Task: estimate the r2SCAN0 result for Zn2Mo3O8 [P63mc].
Answer: unit-cell parameter a 5.720 Å and c 9.887 Å
In the lab, it shows a = 5.773, c = 9.912 Å (18 K, diffraction).